Computed values

With r2SCAN+rVV10, we obtain for CsF8OP (P2_1/m) a K0 of 14 GPa.
With DFT (r2SCAN), we obtain for Cd3HgNa2Te5 (P-1) a K0 of 13 GPa.
Calculations on arsenic trisulfide (As2S3) (Pnma) with r2SCAN+rVV10 yield a K0 of 27 GPa. Measurements on As2S3 (monoclinic alpha (orpiment), P21/c) find a bulk modulus of 13.3 GPa (300 K, high-pressure powder XRD).
With DFT (r2SCAN), we obtain for cubic tin dioxide (Pa-3) a K0 of 229 GPa. Measurements on it find a bulk modulus of 307 GPa (powder, diamond-anvil X-ray diffraction).